TiNiSi$_{2}$(001) surface (space group Pmmn), thickness t = 9.7 Å / PET-OMat-S (machine-learned potential) / surface energy: 1.0 J m⁻²
BiSbSeTe$_{2}$ (space group P2/m) / PBE+D3(BJ) / E$_{f}$: -0.2 eV per atom
ordered Si$_{0.5}$Ge$_{0.5}$ (space group Pmma) / r²SCAN / average volume per atom: 21 Å³/atom
LaYAl$_{6}$ (space group P-6m2), neutral Al-site vacancy (VAl) (site 1 of 2), 48 atoms per supercell / PBE / electronic DOS in a window of about ±0.4 eV centered on the Fermi energy: 0.375 states/eV per atom
wurtzite zinc telluride(10-10) surface, thickness t = 11.1 Å / PBEsol / theoretical bandgap: 1.7 eV; vs measured: ZnTe (P63mc): band gap 2.3 eV (nanostructure, micro-photoluminescence of single nanowires at room temperature)
A15 Nb$_{3}$In, Cd atom occupying an In lattice site (CdIn), sublattice concentration 1/8 / PBEsol / electronic DOS in a window of about ±0.4 eV centered on the Fermi energy: 1.300 states/eV per atom
IrPtSi$_{2}$(100) surface (space group Pmn2$_{1}$), thickness t = 5.3 Å / r²SCAN / average nearest-neighbor distance ⟨d$_{NN}$⟩: 2.347 Å / film thickness (nucleus to nucleus): 3.379 Å / shortest interatomic distance: 2.317 Å
wurtzite zinc sulfide(10-10) surface (space group P6$_{3}$mc), thickness t = 6.6 Å / PBEsol / E$_{vac}$ − E$_{VBM}$: 6.0 eV; vs measured: ZnS (phase not stated): ionisation energy 7.5 eV
zinc-blende aluminum arsenide(110) surface, thickness t = 16.2 Å / PBEsol / E$_{vac}$ − E$_{VBM}$: 5.3 eV; vs measured: AlAs (F-43m): ionisation energy 6 eV
cadmium selenide (CdSe) (space group P6$_{3}$/mmc), (11-20) face, thickness t = 10.2 Å / PET-OMat-S (machine-learned potential) / surface energy: 0.2 J m⁻²
TaNbP$_{2}$O$_{10}$ (space group P4mm) / WC / bulk modulus K: 144 GPa
FeCoAl$_{2}$ (space group Fm-3m) / r²SCAN (remark: doubtful) / electronic DOS in a window of about ±0.4 eV centered on the Fermi energy: 0.566 states/eV per atom
hexagonal molybdenum ditelluride, neutral Te self-interstitial (Te$_{\mathrm{i}}$), 24 atoms per supercell / r2SCAN+rVV10 (remark: doubtful: the cells may differ in a second way, such as a distortion that only some of them made, so their differences needn't come from the stated change) / maximum host-atom displacement Δr$_{max}$: 2.366 Å
Pt$_{2}$Pd$_{2}$Al$_{3}$Zn (space group Fmm2) / PBE (remark: doubtful: it includes the strain energy of another functional's geometry) / E$_{f}$: -0.8 eV per atom
reidite (ZrSiO4) (space group I41/a) / PBE (remark: doubtful: it includes the strain energy of another functional's geometry) / E$_{f}$: -3.1 eV per atom; vs measured: ZrSiO4 (zircon, I41/amd): formation enthalpy -486 kcal/mol (298 K)
ordered Al$_{0.5}$Ga$_{0.5}$As (space group Cm) / PW91 / theoretical minimum direct band gap: 1.061 eV